DFT results

Q: What does r2SCAN+SOC give for bct Sn [I4/mmm]?
A: The volume is 27.2 Å³/atom.
As measured, it has a volume of 29.51 Å³/atom (diffraction).

Q: What does GGA-PBEsol give for IrCo2 [P-3m1] (+1.2% uniaxial strain along [0001]) (remark: not the ground state)?
A: The volume is 12.0 Å³/atom.